Calculated properties

Task: estimate the DFT (PBEsol) result for HfRhCuAl in F-43m.
Answer: C44 55.11 GPa, Drude plasma energy ħω_p averaged over directions 4.456 eV, direction-averaged ρλ 11.20 10⁻¹⁶ Ω m², ν (Hill average) 0.390, aggregate compressional wave velocity V_P 4.703 km s⁻¹ and polycrystalline shear wave velocity 2.000 km s⁻¹

Q: What does GFN1-xTB (tight binding) give for Ga5PAs4 in I-4?
A: The C44 is 38.24 GPa, the ν (Hill average) is 0.280, the estimated Vickers hardness (empirical correlation) is 4.579 GPa, the aggregate compressional wave velocity V_P is 4.564 km s⁻¹, the polycrystalline shear wave velocity is 2.524 km s⁻¹ and the Θ_D (elastic) is 291.5 K.

Q: What does PET-OMat-S (machine-learned potential) give for Al5N4As in I-4m2?
A: The C44 is 96.10 GPa, the ν (Hill average) is 0.288, the estimated Vickers hardness (empirical correlation) is 11.18 GPa, the aggregate compressional wave velocity V_P is 8.400 km s⁻¹, the polycrystalline shear wave velocity is 4.584 km s⁻¹ and the Θ_D (elastic) is 655.2 K.

Q: What does DFT (PBEsol) give for In2SeBr6 in I4/m?
A: The C44 is 3.52 GPa, the highest Gamma-point phonon wavenumber of the calculated cell is 212.7 cm^-1, the ν (Hill average) is 0.383, the aggregate compressional wave velocity V_P is 2.292 km s⁻¹, the polycrystalline shear wave velocity is 0.998 km s⁻¹ and the Θ_D (elastic) is 108.8 K.

Task: estimate the PET-OMAD-S (machine-learned potential) result for B5N4Sb in I-4.
Answer: C44 269.7 GPa, ν (Hill average) 0.128, estimated Vickers hardness (empirical correlation) 32.61 GPa, aggregate compressional wave velocity V_P 10.16 km s⁻¹, polycrystalline shear wave velocity 6.640 km s⁻¹ and Θ_D (elastic) 1090 K

Q: What does r²SCAN+D3(BJ) give for Bi2Sb2S3 in R-3m?
A: The C44 is 23.30 GPa and the ν (Hill average) is 0.255.

Task: estimate the PET-OMat-S (machine-learned potential) result for MgY2Al7 in P-4m2.
Answer: C44 17.14 GPa, ν (Hill average) 0.350, aggregate compressional wave velocity V_P 5.389 km s⁻¹, polycrystalline shear wave velocity 2.588 km s⁻¹ and Θ_D (elastic) 316.2 K

Task: estimate the HSE06 hybrid DFT result for ScCuZnAl in F-43m.
Answer: C44 74.46 GPa, ν (Hill average) 0.273, aggregate compressional wave velocity V_P 5.598 km s⁻¹, polycrystalline shear wave velocity 3.127 km s⁻¹ and Θ_D (elastic) 414.6 K

Q: What does SevenNet-0 (machine-learned potential) give for Ag5Pb in R32?
A: The C44 is 13.98 GPa, the ν (Hill average) is 0.409, the aggregate compressional wave velocity V_P is 2.911 km s⁻¹, the polycrystalline shear wave velocity is 1.143 km s⁻¹ and the Θ_D (elastic) is 142.5 K.

Task: estimate the optB88-vdW result for Ag2HgSe4 in I41/a.
Answer: C44 3.67 GPa and ν (Hill average) 0.396

Task: estimate the PET-OMAD-S+D3(BJ) (machine-learned potential) result for LiBeBi in P63mc.
Answer: C44 41.79 GPa, ν (Hill average) 0.189, aggregate compressional wave velocity V_P 3.990 km s⁻¹, polycrystalline shear wave velocity 2.471 km s⁻¹ and Θ_D (elastic) 315.2 K

Task: estimate the PET-OMAD-S+D3(BJ) (machine-learned potential) result for KLiMgTe2 in P3m1.
Answer: C44 18.50 GPa, ν (Hill average) 0.262, aggregate compressional wave velocity V_P 3.535 km s⁻¹, polycrystalline shear wave velocity 2.009 km s⁻¹ and Θ_D (elastic) 217.1 K

Task: estimate the MACE-MPA-0 (machine-learned potential) result for ZnSc4Zr in P4/mmm.
Answer: C44 49.00 GPa, ν (Hill average) 0.245, aggregate compressional wave velocity V_P 4.852 km s⁻¹, polycrystalline shear wave velocity 2.821 km s⁻¹ and Θ_D (elastic) 329.9 K

Q: What does DFT (PBEsol) give for K2HgTe in Fm-3m?
A: The C44 is 13.56 GPa, the ν (Hill average) is 0.238, the aggregate compressional wave velocity V_P is 2.543 km s⁻¹, the polycrystalline shear wave velocity is 1.492 km s⁻¹ and the Θ_D (elastic) is 151.7 K.

Task: estimate the SevenNet-0 (machine-learned potential) result for InTi2AlSb4 in R3m.
Answer: C44 5.30 GPa, ν (Hill average) 0.454, aggregate compressional wave velocity V_P 3.101 km s⁻¹, polycrystalline shear wave velocity 0.902 km s⁻¹ and Θ_D (elastic) 99.54 K

Task: estimate the PET-MAD-S 1.6 (machine-learned potential) result for Mo4RuAlN2 in P-6m2.
Answer: C44 68.26 GPa, ν (Hill average) 0.316, aggregate compressional wave velocity V_P 6.367 km s⁻¹, polycrystalline shear wave velocity 3.300 km s⁻¹ and Θ_D (elastic) 474.1 K

Q: What does MACE-MPA-0 (machine-learned potential) give for BaCu2Si2N in I4/mmm?
A: The C44 is 43.03 GPa, the ν (Hill average) is 0.279, the aggregate compressional wave velocity V_P is 5.021 km s⁻¹, the polycrystalline shear wave velocity is 2.780 km s⁻¹ and the Θ_D (elastic) is 357.9 K.

Q: What does PET-MAD-S 1.6 (machine-learned potential) give for HfPd2Al in P63/mmc?
A: The C44 is 49.94 GPa, the ν (Hill average) is 0.328, the aggregate compressional wave velocity V_P is 4.823 km s⁻¹, the polycrystalline shear wave velocity is 2.440 km s⁻¹ and the Θ_D (elastic) is 318.3 K.
As measured, HfPd2Al (Fm-3m) has a Debye temperature of 182 K (polycrystal, calorimetric, T³ term of the low-temperature heat capacity).

Q: What does PET-MAD-S 1.6 (machine-learned potential) give for Ta3WN4 in P-6m2?
A: The C44 is 168.6 GPa, the ν (Hill average) is 0.224, the aggregate compressional wave velocity V_P is 5.845 km s⁻¹, the polycrystalline shear wave velocity is 3.487 km s⁻¹ and the Θ_D (elastic) is 523.3 K.

Task: estimate the PET-OMat-S (machine-learned potential) result for Cu4SiP in R-3m.
Answer: C44 42.85 GPa, ν (Hill average) 0.339, aggregate compressional wave velocity V_P 5.209 km s⁻¹, polycrystalline shear wave velocity 2.569 km s⁻¹ and Θ_D (elastic) 357.2 K

Q: What does PET-OMat-S (machine-learned potential) give for BaV2P2 in I4/mmm?
A: The C44 is 54.65 GPa and the ν (Hill average) is 0.282.

Q: What does PET-OMat-S (machine-learned potential) give for Ga5P2As2Sb in I-4m2?
A: The C44 is 46.63 GPa, the ν (Hill average) is 0.243, the estimated Vickers hardness (empirical correlation) is 5.616 GPa, the aggregate compressional wave velocity V_P is 4.793 km s⁻¹, the polycrystalline shear wave velocity is 2.793 km s⁻¹ and the Θ_D (elastic) is 320.8 K.

Task: estimate the DFT (PBEsol) result for MgPtTe in F-43m.
Answer: C44 32.29 GPa, Drude plasma energy ħω_p averaged over directions 2.955 eV, direction-averaged ρλ 37.42 10⁻¹⁶ Ω m², ν (Hill average) 0.360, aggregate compressional wave velocity V_P 3.919 km s⁻¹ and polycrystalline shear wave velocity 1.831 km s⁻¹

Q: What does PET-MAD-S 1.6 (machine-learned potential) give for AgHg2InS4 in I-42m?
A: The C44 is 17.59 GPa, the ν (Hill average) is 0.403, the aggregate compressional wave velocity V_P is 3.356 km s⁻¹, the polycrystalline shear wave velocity is 1.351 km s⁻¹ and the Θ_D (elastic) is 155.1 K.

Task: estimate the SevenNet-l3i5 (machine-learned potential) result for V3Au2 in I4/mmm (remark: doubtful: it relaxed to a cell whose proportions differ from the given one's by over 8%).
Answer: C44 69.01 GPa, ν (Hill average) 0.400, aggregate compressional wave velocity V_P 4.534 km s⁻¹, polycrystalline shear wave velocity 1.849 km s⁻¹ and Θ_D (elastic) 251.0 K

Q: What does SevenNet-0 (machine-learned potential) give for Sc2Rh4Cu2B in I4/mmm?
A: The C44 is 25.81 GPa, the ν (Hill average) is 0.406, the aggregate compressional wave velocity V_P is 4.857 km s⁻¹, the polycrystalline shear wave velocity is 1.930 km s⁻¹ and the Θ_D (elastic) is 269.2 K.

Task: estimate the MACE-MPA-0 (machine-learned potential) result for CaCu4P2 in R-3m.
Answer: C44 36.72 GPa, ν (Hill average) 0.334, aggregate compressional wave velocity V_P 5.105 km s⁻¹, polycrystalline shear wave velocity 2.547 km s⁻¹ and Θ_D (elastic) 345.4 K

Q: What does MACE-MPA-0 (machine-learned potential) give for Ga3Al3N2As4 in P3m1?
A: The C44 is 29.70 GPa, the ν (Hill average) is 0.371, the estimated Vickers hardness (empirical correlation) is 3.268 GPa, the aggregate compressional wave velocity V_P is 4.886 km s⁻¹, the polycrystalline shear wave velocity is 2.213 km s⁻¹ and the Θ_D (elastic) is 276.7 K.

Task: estimate the DFT (PBEsol) result for CdInAsS in R3m.
Answer: C44 18.92 GPa, ν (Hill average) 0.328, aggregate compressional wave velocity V_P 4.077 km s⁻¹, polycrystalline shear wave velocity 2.061 km s⁻¹ and Θ_D (elastic) 230.7 K

Task: estimate the MACE-MPA-0 (machine-learned potential) result for BaLaAg2Sn2 in P-3m1.
Answer: C44 21.28 GPa, ν (Hill average) 0.247, aggregate compressional wave velocity V_P 3.154 km s⁻¹, polycrystalline shear wave velocity 1.827 km s⁻¹ and Θ_D (elastic) 195.1 K

Q: What does MACE-MPA-0 (machine-learned potential) give for CuZr3N4 in I4/mmm?
A: The C44 is 81.65 GPa, the ν (Hill average) is 0.301, the aggregate compressional wave velocity V_P is 6.464 km s⁻¹, the polycrystalline shear wave velocity is 3.451 km s⁻¹ and the Θ_D (elastic) is 504.0 K.

Q: What does SevenNet-0 (machine-learned potential) give for ReIn in P6/mmm?
A: The C44 is 17.36 GPa, the ν (Hill average) is 0.452, the aggregate compressional wave velocity V_P is 3.659 km s⁻¹, the polycrystalline shear wave velocity is 1.086 km s⁻¹ and the Θ_D (elastic) is 131.9 K.